Compound	Space group	Case	measured	Theory	Remark	Result
W2Se3S	Cm	2D form, 1-layer slab	-	HSE06@PBE	-	ionization energy 5.3 eV
CoNiSi4	R-3m	As substituting for Si (10-fold site), 1 in 16	-	RPBE	-	density of states within about 0.4 eV of the Fermi energy 0.226 states/eV per atom
Ag2Nb2N3F3	C2	cobalt substituting for silver (next to 3 F and 2 N), dopant: Co, 12.5%	-	r²SCANh	doubtful	calculated max. energy gap near EF 0.837 eV
Ta3CN2	R32	molybdenum substituting for tantalum, 1 out of 12	-	r²SCAN+SOC	-	density of states within about 0.4 eV of the Fermi energy 0.381 states/eV per atom
Ba3In2O5F2	I4/mmm	cadmium substituting for indium, 1 out of 4	-	DFT (r2SCAN)	doubtful: it includes the strain energy of another functional's geometry	energy of substitution 2.9 eV
NbW2CN2	C2	(100) surface, 6.1 Å film	-	DFT-PBEsol	-	work function 3.6 eV
bcc elemental lithium	-	-	volume 21.05 Å³/atom (20 K, diffraction)	MEAM (force field)	-	volume 22 Å^3/atom
δ-dinickel silicide(010) surface	-	d_slab = 7.4 Å	Ni2Si (Pnma): work function 4.94 eV	DFT-PBE	-	work function 4.8 eV